First-principles data

Calculations on LiGaS2 (I-42d) with DFT-r2SCAN yield a volume of 20 Å³/atom. As measured, LiGaS2 (Pna21) has a volume of 20.01 Å³/atom (diffraction). With BEEF-vdW, we obtain for SrZnSi (P6_3/mmc) a volume of 24 Å³/atom. With optPBE-vdW, we obtain for HfTa2S5Se (P3m1) a volume of 22 Å³/atom. With DFT (LDA), we obtain for ZnAlBO4 (I-4) (-1.6% biaxial strain in the (001) plane) a volume of 10 Å³/atom. With MACE-MPA-0 (machine-learned potential), we obtain for FeRuIr6 (Cmmm) (remark: not the ground state) a volume of 14 Å³/atom. With DFT (LDA), we obtain for Ni2CuZn5 (I4/mmm) a volume of 12 Å³/atom. With DFT-r2SCAN, we obtain for Fe8B3C (P422) (remark: doubtful) a volume of 9 Å³/atom. Calculations on Sn2TiS3Se3 (P3m1) with rVV10 yield a volume of 24 Å³/atom. With DFT-PBEsol, we obtain for Ta4Nb2MoW5 (I4mm) a volume of 16 Å³/atom. Calculations on Rh2Ni2MgIn3 (Fmmm) with DFT-r2SCAN yield a volume of 16 Å³/atom. With PET-OMat-S (machine-learned potential), we obtain for InGaAl3N5 (Imm2) a volume of 12 Å³/atom. Calculations on KAg3ZrSe4 (P-43m) with HISS yield a volume of 31 Å³/atom.